DFT results

Compound; Space group; System; Theory; Remark; Result; lab value
orthorhombic BeMg3S3Te; Amm2; -; PET-OMAD-S+D3(BJ) (machine-learned potential); -; volume per atom 21.8 Å³/atom; -
tetragonal CoMoNb2; P4/mmm; -; MACE-MPA-0 (machine-learned potential); -; "G_VRH 59.99 GPa; Young's modulus E in the Hill approximation 164.0 GPa; elastic tensor component C11 330.6 GPa; elastic tensor component C12 157.6 GPa; elastic tensor component C13 144.7 GPa; elastic tensor component C33 295.6 GPa"; -
Mo2Cu3Ni3; P-6m2; +1.2% shear strain between [0001] and [11-20]; r²SCAN; -; "mean nearest-neighbour (NN) spacing 2.540 angstrom; shortest Cu–neighbor distance in the first coordination shell 2.514 angstrom; maximum first-shell Cu–neighbour separation r_max 2.663 angstrom"; -
monoclinic CaCl2O6; C2/c; -; r2SCAN+rVV10; -; volume per atom 13.7 Å³/atom; -
tetragonal FeMnZn2; I4/mmm; pressurized to 3 GPa; r²SCAN; doubtful: two programs disagree under PBEsol; unit-cell parameter c 7.440 angstrom; -
PdS; P63/mmc; -; r²SCAN; -; volume per atom 16.3 Å³/atom; PdS (P42/m): volume 17.07 Å³/atom (diffraction)
orthorhombic CuO7S2Ta; Cmcm; -; HSE06+D3(BJ); -; theoretical energy band gap 2.28 eV; -
trigonal Cd2CsPRbSb; P-3m1; -; PET-OMat-S (machine-learned potential); -; volume per atom 36.9 Å³/atom; -
CsK2I3; P-3m1; -; r²SCAN; -; enthalpy of formation -1.84 eV atom⁻¹; -
orthorhombic GaLi5Mn2; Pbam; -; PET-OMat-S (machine-learned potential); -; B0 27 GPa; -
hexagonal AlSb2Sc; P6_3mc; -; mBEEF; -; theoretical Eg^dir 0.918 eV; -
orthorhombic CaLaLiSSe2; Cmcm; -; PBEsol; -; B0 47 GPa; -
ZnIn2Se4; R3m; -; SevenNet-0+D3(BJ) (machine-learned potential); -; B0 38 GPa; -
orthorhombic S6Te2W3Zr; Imm2; +2% axial strain along [001] at fixed cross-section; HSE06+D3(BJ); -; theoretical energy band gap 0.00 eV; -
orthorhombic Al2CuIr; Cmme; -; HSEsol+SOC; -; theoretical energy band gap 0.00 eV; -
tetragonal Co2SSe; I-42d; -; vdW-DF2; without LO-TO splitting; highest optical phonon frequency at Γ 351 cm⁻¹; -